Calculated properties

(112̄0) rhombohedral Hf₄OsIrPd₂Sn₂AsTe surface [R3m, No. 160]
functional: r²SCAN
E_surf: 1.71 J m-2

rhombohedral V₂O₃
functional: r²SCANh
atomic volume: 10.0 Å3/atom
measured: volume 9.86 Å³/atom (diffraction)

(101) monoclinic NaAgAl₂(CO₃)₂(OH)₄ surface [C2/m, No. 12]
functional: r²SCAN
E_surf: 0.41 J m-2

Cu3HfTa3O11 [R-3c]
functional: r²SCAN+U
formation enthalpy: -2.63 eV atom⁻¹

tetragonal Pd₈Ge [I4/mmm, No. 139]
functional: r²SCAN
magnetic moment per atom: 0.00 μ_B/atom

RbLiHfS3 [Cmcm]
functional: r²SCAN
compression modulus: 39 GPa

pyrochlore Gd₂Hf₂O₇
functional: r²SCAN
lowest optical phonon frequency at Γ: 36 cm⁻¹

triclinic Na₃LiCd₄Al₄P₈ [P1, No. 1]
functional: r²SCAN
formation enthalpy: -0.56 eV atom⁻¹

cubic LaCoSi [P2₁3, No. 198]
functional: r²SCAN
magnetic moment per atom: 0.00 μ_B/atom

hexagonal AlZr₄N₃ [P6₃/mmc, No. 194]
functional: r²SCAN
magnetic moment per atom: 0.00 μ_B/atom

NaAg3Th2O6 [C2/m]
functional: r²SCAN
compression modulus: 72 GPa

(103) tetragonal Pt₂₇Cu₅ surface [P4/mmm, No. 123]
functional: r²SCAN
E_surf: 1.86 J m-2